Simulation summary

Calculations on Cl6CsRb5 (C2/m) with r²SCAN+rVV10 shifted to the HSE06 gap yield a RI (long-wavelength limit) of 1.55, an ε∞ of 2.40, a RI at 589 nm of 1.57, a birefringence in the long-wavelength limit of 0.000, a birefringence Δn at 589 nm of 0.000 and an Abbe value of 50. With r²SCAN shifted to the HSE06 gap, we obtain for Na2O12P4Sr (P4/nbm) a RI (long-wavelength limit) of 1.57, an ε∞ of 2.47, a RI at 589 nm of 1.58, a birefringence in the long-wavelength limit of 0.012, a birefringence Δn at 589 nm of 0.012 and an Abbe value of 83. With r²SCAN+U shifted to the HSE06 gap, we obtain for CrFHO (P212121) a RI (long-wavelength limit) of 1.70, an ε∞ of 2.91, a RI at 589 nm of 1.73, a birefringence in the long-wavelength limit of 0.018, a birefringence Δn at 589 nm of 0.021 and an Abbe value of 30. Calculations on CdCl4Cu (C2/c) with r²SCAN+rVV10 shifted to the HSE06 gap yield a RI (long-wavelength limit) of 1.89, an ε∞ of 3.59, a RI at 589 nm of 1.95, a birefringence in the long-wavelength limit of 0.098, a birefringence Δn at 589 nm of 0.115 and an Abbe value of 16. Calculations on CrCuS4Zr (P2) with r²SCAN shifted to the HSE06 gap yield a RI (long-wavelength limit) of 3.20, an ε∞ of 10.2, a RI at 589 nm of 4.04, a birefringence in the long-wavelength limit of 0.203, a birefringence Δn at 589 nm of 0.315 and a photon energy hν at the 1 per micron onset of direct absorption of 1.66 eV. With r²SCAN+rVV10 shifted to the HSE06 gap, we obtain for BrLuPo (Pmmn) a RI (long-wavelength limit) of 2.56, an ε∞ of 6.55, a RI at 589 nm of 2.89, a birefringence in the long-wavelength limit of 0.406, a birefringence Δn at 589 nm of 0.677 and a photon energy hν at the 1 per micron onset of direct absorption of 2.52 eV. Calculations on HoN7Si4Sr (P63mc) with r²SCAN shifted to the HSE06 gap yield a RI (long-wavelength limit) of 2.11, an ε∞ of 4.46, a RI at 589 nm of 2.16, a birefringence in the long-wavelength limit of 0.010, a birefringence Δn at 589 nm of 0.013 and an Abbe value of 35. With r²SCAN+U shifted to the HSE06 gap, we obtain for F5PbV (I4/m) a RI (long-wavelength limit) of 1.67, an ε∞ of 2.79, a RI at 589 nm of 1.70, a birefringence in the long-wavelength limit of 0.029, a birefringence Δn at 589 nm of 0.042 and an Abbe value of 37. Calculations on F6Li2Tc (P-31m) with r²SCAN shifted to the HSE06 gap yield a RI (long-wavelength limit) of 1.59, an ε∞ of 2.54, a RI at 589 nm of 1.61, a birefringence in the long-wavelength limit of 0.006, a birefringence Δn at 589 nm of 0.008 and an Abbe value of 53. With r²SCAN+U shifted to the HSE06 gap, we obtain for Co3MgMnO8 (C2) a RI (long-wavelength limit) of 2.41, an ε∞ of 5.80, a RI at 589 nm of 2.61, a birefringence in the long-wavelength limit of 0.417, a birefringence Δn at 589 nm of 0.535 and a photon energy hν at the 1 per micron onset of direct absorption of 2.59 eV. Calculations on GeIn2Li2Se6 (Cc) with r²SCAN+rVV10 shifted to the HSE06 gap yield a RI (long-wavelength limit) of 2.45, an ε∞ of 6.01, a RI at 589 nm of 2.64, a birefringence in the long-wavelength limit of 0.061, a birefringence Δn at 589 nm of 0.084 and a photon energy hν at the 1 per micron onset of direct absorption of 2.73 eV. With r²SCAN+rVV10 shifted to the HSE06 gap, we obtain for C6H3ClF3NO (P21/c) a RI (long-wavelength limit) of 1.72, an ε∞ of 2.94, a RI at 589 nm of 1.76, a birefringence in the long-wavelength limit of 0.379, a birefringence Δn at 589 nm of 0.439 and an Abbe value of 19. With r²SCAN shifted to the HSE06 gap, we obtain for α-SrSiO3 (C2/c) a RI (long-wavelength limit) of 1.61, an ε∞ of 2.59, a RI at 589 nm of 1.62, a birefringence in the long-wavelength limit of 0.027, a birefringence Δn at 589 nm of 0.028 and an Abbe value of 70. In experiments on it, the refractive index is 1.634 (at 656 nm, greatest principal value, immersion method). With r²SCAN shifted to the HSE06 gap, we obtain for BiScGeO5 (C2/c) a RI (long-wavelength limit) of 2.10, an ε∞ of 4.43, a RI at 589 nm of 2.17, a birefringence in the long-wavelength limit of 0.041, a birefringence Δn at 589 nm of 0.043 and an Abbe value of 24. With r²SCAN+rVV10 shifted to the HSE06 gap, we obtain for C18H24N2O10S2 (P-1) a RI (long-wavelength limit) of 1.75, an ε∞ of 3.05, a RI at 589 nm of 1.80, a birefringence in the long-wavelength limit of 0.321, a birefringence Δn at 589 nm of 0.397 and an Abbe value of 19. Calculations on molybdenum nitride trichloride (P-1) with r²SCAN+rVV10 shifted to the HSE06 gap yield a RI (long-wavelength limit) of 2.25, an ε∞ of 5.05, a RI at 589 nm of 2.48, a birefringence in the long-wavelength limit of 0.162, a birefringence Δn at 589 nm of 0.264 and a photon energy hν at the 1 per micron onset of direct absorption of 2.72 eV. Calculations on CoCs2RhS4 (Fddd) with r²SCAN+rVV10 shifted to the HSE06 gap yield a RI (long-wavelength limit) of 2.90, an ε∞ of 8.43, a RI at 589 nm of 2.33, a birefringence in the long-wavelength limit of 1.189, a birefringence Δn at 589 nm of 0.794 and a photon energy hν at the 1 per micron onset of direct absorption of 1.18 eV. Calculations on Br6LaLi2Tl (R3) with r²SCAN+rVV10 shifted to the HSE06 gap yield a RI (long-wavelength limit) of 1.90, an ε∞ of 3.62, a RI at 589 nm of 1.95, a birefringence in the long-wavelength limit of 0.033, a birefringence Δn at 589 nm of 0.036 and an Abbe value of 29. With r²SCAN shifted to the HSE06 gap, we obtain for As6Ca5Si2 (Pbam) a RI (long-wavelength limit) of 3.25, an ε∞ of 10.5, a RI at 589 nm of 3.69, a birefringence in the long-wavelength limit of 0.270, a birefringence Δn at 589 nm of 0.122 and a photon energy hν at the 1 per micron onset of direct absorption of 0.79 eV. With r²SCAN+U shifted to the HSE06 gap, we obtain for CaFeLa2O6 (P-1) a RI (long-wavelength limit) of 2.20, an ε∞ of 4.85, a RI at 589 nm of 2.28, a birefringence in the long-wavelength limit of 0.055, a birefringence Δn at 589 nm of 0.058 and an Abbe value of 19. Calculations on Cl2F16O8Pb9 (R-3) with r²SCAN shifted to the HSE06 gap + SOC yield a RI (long-wavelength limit) of 1.80, an ε∞ of 3.22, a RI at 589 nm of 1.83, a birefringence in the long-wavelength limit of 0.010, a birefringence Δn at 589 nm of 0.012 and an Abbe value of 35. With r²SCAN shifted to the HSE06 gap, we obtain for B3Ba5BrO9 (C2221) a RI (long-wavelength limit) of 1.76, an ε∞ of 3.08, a RI at 589 nm of 1.78, a birefringence in the long-wavelength limit of 0.007, a birefringence Δn at 589 nm of 0.007 and an Abbe value of 51. With r²SCAN shifted to the HSE06 gap, we obtain for Ca2InO6Rh (P21/c) a RI (long-wavelength limit) of 2.69, an ε∞ of 7.26, a RI at 589 nm of 2.74, a birefringence in the long-wavelength limit of 0.233, a birefringence Δn at 589 nm of 0.604 and a photon energy hν at the 1 per micron onset of direct absorption of 1.41 eV. Calculations on K2PbPuTe4 (P2/m) with r²SCAN+rVV10 shifted to the HSE06 gap yield a RI (long-wavelength limit) of 3.54, an ε∞ of 12.5, a RI at 589 nm of 2.97, a birefringence in the long-wavelength limit of 1.175, a birefringence Δn at 589 nm of 0.543 and a photon energy hν at the 1 per micron onset of direct absorption of 0.29 eV. Calculations on Cl8PtS2 (P21/c) with r²SCAN+rVV10 shifted to the HSE06 gap yield a RI (long-wavelength limit) of 2.20, an ε∞ of 4.83, a RI at 589 nm of 2.36, a birefringence in the long-wavelength limit of 0.165, a birefringence Δn at 589 nm of 0.124 and an Abbe value of 8.1. With r²SCAN shifted to the HSE06 gap, we obtain for Y2WO3(SeO3)3 (P-1) a RI (long-wavelength limit) of 2.01, an ε∞ of 4.04, a RI at 589 nm of 2.05, a birefringence in the long-wavelength limit of 0.129, a birefringence Δn at 589 nm of 0.147 and an Abbe value of 33. Calculations on C7H5Cl2FN2O3 (P-1) with r²SCAN+rVV10 shifted to the HSE06 gap yield a RI (long-wavelength limit) of 1.76, an ε∞ of 3.09, a RI at 589 nm of 1.79, a birefringence in the long-wavelength limit of 0.339, a birefringence Δn at 589 nm of 0.379 and an Abbe value of 28. With r²SCAN+U+rVV10 shifted to the HSE06 gap, we obtain for Br9Mn2SnTl3 (P-3m1) a RI (long-wavelength limit) of 2.14, an ε∞ of 4.57, a RI at 589 nm of 2.25, a birefringence in the long-wavelength limit of 0.035, a birefringence Δn at 589 nm of 0.040 and an Abbe value of 13. With r²SCAN+rVV10 shifted to the HSE06 gap, we obtain for Br2Hg3Se2 (C2/m) a RI (long-wavelength limit) of 2.47, an ε∞ of 6.08, a RI at 589 nm of 2.65, a birefringence in the long-wavelength limit of 0.011, a birefringence Δn at 589 nm of 0.029 and a photon energy hν at the 1 per micron onset of direct absorption of 2.80 eV. With r²SCAN+rVV10 shifted to the HSE06 gap, we obtain for C16H17BrClNO2 (P-1) a RI (long-wavelength limit) of 1.71, an ε∞ of 2.92, a RI at 589 nm of 1.74, a birefringence in the long-wavelength limit of 0.174, a birefringence Δn at 589 nm of 0.194 and an Abbe value of 34. With r²SCAN+rVV10 shifted to the HSE06 gap, we obtain for La3PaRb3S8 (R-3m) a RI (long-wavelength limit) of 2.06, an ε∞ of 4.23, a RI at 589 nm of 2.12, a birefringence in the long-wavelength limit of 0.140, a birefringence Δn at 589 nm of 0.203 and a photon energy hν at the 1 per micron onset of direct absorption of 2.03 eV. With r²SCAN+rVV10 shifted to the HSE06 gap, we obtain for C10H10F2O6 (P-1) a RI (long-wavelength limit) of 1.59, an ε∞ of 2.53, a RI at 589 nm of 1.61, a birefringence in the long-wavelength limit of 0.078, a birefringence Δn at 589 nm of 0.083 and an Abbe value of 56.